Task: estimate the TPSS result for 2H-WSSe (space group P63mc).
Answer: hole mass (harmonic mean over directions) 0.705 m_e

Q: What does SevenNet-l3i5 (machine-learned potential) give for MgZnO2 (space group P3m1) (-1% uniaxial strain along [0001])?
A: The lowest optical phonon at the zone centre (negative if imaginary) is 130.9 cm⁻¹.

Q: What does SCAN give for a sheet of Hf2TiSnS8 (uniaxial strain of +1.5% in the sheet plane, transverse to the shortest primitive vector)?
A: The ionization energy is 6.7 eV.

Task: estimate the DFT (PBE) result for DyZn (space group Pm-3m).
Answer: volume 24 Å³/atom

Task: estimate the DFT (PBEsol) result for Na2H8AsPO10 (space group Pm).
Answer: volume 10 Å³/atom

Task: estimate the DFT (PBE) result for W2ReO9 (space group Cmmm) (uniaxial strain ∥ [100]: +0.75%) (remark: doubtful).
Answer: density of states within about 0.4 eV of the Fermi level 0.155 states/eV per atom

Task: estimate the DFT (PBEsol) result for NiSi (space group Pmmn) (-2.25% uniaxial strain along [100]).
Answer: lowest optical phonon at the zone centre (negative if imaginary) 174.1 cm⁻¹

Task: estimate the GLLB-SC result for Bi2CdS4 (space group I-42d).
Answer: calculated smallest direct gap 2.350 eV

Task: estimate the DFT (r2SCAN) result for Sr2Co2SnO7 (space group P-421m).
Answer: largest spin moment on one atom 2.870 μB

Q: What does DFT (r2SCAN) give for Pb3Sn2ZnS6 (space group P4mm) (under an applied pressure of 1 GPa)?
A: The volume is 24 Å³/atom.

Task: estimate the DFT (PBEsol) result for baddeleyite TiO2 (biaxially strained by -0.5% in the (010) plane) (remark: doubtful).
Answer: hole mass (harmonic mean over directions) 1.591 m_e
In experiments on unstrained TiO2 (anatase, I41/amd), the hole mass is 0.8 m_e.

Task: estimate the DFT (PBEsol) result for SmNiFeSn2 (space group I-4m2).
Answer: net moment 1.6 μB/atom

Q: What does MACE-MPA-0 (machine-learned potential) give for Ni2GeSi (space group P4/mmm)?
A: The elastic constant C11 is 160.3 GPa, the elastic constant C12 is 119.2 GPa, the elastic constant C13 is 75.79 GPa, the elastic constant C33 is 125.8 GPa and the elastic constant C44 is -44.80 GPa.

Q: What does CHGNet 0.3.0 (machine-learned potential) give for cubic SrZrO3?
A: The volume is 15 Å³/atom.
In experiments on SrZrO3 (Pnma), the volume is 13.79 Å³/atom (diffraction).

Q: What does DFT (r2SCAN) give for fluorite-type LuH2 (space group Fm-3m)?
A: The energy of formation is -0.8 eV/atom.
In experiments on it, the formation enthalpy is -208 kJ/mol.

Task: estimate the vdW-DF-cx result for ZrHf3O8 (space group P2/m).
Answer: hole mass (harmonic mean over directions) 1.998 m_e

Q: What does DFT (r2SCAN) give for TaTi3Si4 (space group Pmmm) (under an applied pressure of 3 GPa)?
A: The volume is 14 Å³/atom.

Task: estimate the vdW-DF-cx result for WMoCo2Al4 (space group Pmm2) (-1% biaxial strain in the (001) plane) (remark: not the ground state).
Answer: density of states within about 0.2 eV of the Fermi level 0.799 states/eV per atom, spin polarisation near the Fermi level 4.00 % and largest spin moment on one atom 0.394 μB

Task: estimate the PET-MAD-S 1.6 (machine-learned potential) result for β-Sn (space group I41/amd) (+1% biaxial strain in the (001) plane).
Answer: volume 28 Å³/atom
In experiments on unstrained Sn (I41/amd), the volume is 27.06 Å³/atom (298 K, diffraction).

Task: estimate the DFT (r2SCAN) result for matlockite-type BaFBr (space group P4/nmm).
Answer: hole mass (harmonic mean over directions) 1.131 m_e

Q: What does PW91 give for HfMoN2 (space group P-3m1) (biaxially strained by -4.5% in the (0001) plane)?
A: The density of states within about 0.2 eV of the Fermi level is 0.220 states/eV per atom and the mean Fermi velocity is 4.063 10⁵ m/s.

Q: What does PET-OMAD-S (machine-learned potential) give for ZrTi2Zn2Sn2 (space group Fmmm) (-3% biaxial strain in the (010) plane)?
A: The energy relative to the unstrained cell is 26.57 meV/atom and the mean in-plane stress, positive in tension is -8.396 GPa.

Q: What does DFT (PBE) give for InGaSeTe (space group Fmmm) (+1.2% uniaxial strain along [100])?
A: The volume is 29 Å³/atom.

Q: What does rVV10 give for WTaS4 (space group P-3m1)?
A: The volume is 19 Å³/atom.

Task: estimate the DFT (PBEsol) result for Ti8Si5Ge3 (space group Pm).
Answer: energy of formation -0.6 eV/atom

Q: What does DFT (PBE) give for TiTa2NbO8 (space group Pmmm)?
A: The volume is 12 Å³/atom.

Q: What does GFN1-xTB (tight binding) give for In5P2As3 (space group Imm2) (+2% biaxial strain in the (010) plane, other dimensions held) (remark: without LO-TO splitting)?
A: The top optical phonon is 320 cm-1.

Task: estimate the DFT (PBEsol) result for PbGe (space group I-4m2).
Answer: energy of formation 0.3 eV/atom

Q: What does GLLB-SC give for PbTe (space group P63/mmc)?
A: The calculated smallest direct gap is 2.021 eV.
Measurements on PbTe (rocksalt, Fm-3m) find a smallest direct gap of 0.32 eV (300 K, direct).

Q: What does HSE06@PBE give for zinc-blende GaAs (space group F-43m) (under +1.5% shear between [110] and [001])?
A: The calculated smallest direct gap is 1.198 eV.
In experiments on unstrained GaAs (zincblende, F-43m), the band gap is 1.4 eV.

Task: estimate the SevenNet-0 (machine-learned potential) result for Cu2CdGeO4 (space group I4mm).
Answer: lowest optical phonon at the zone centre (negative if imaginary) -188.2 cm⁻¹

Q: What does rVV10 give for orthorhombic FeSe (space group Cmme) (biaxially strained by -1.5% in the (001) plane)?
A: The net moment is 0.0 μB/atom.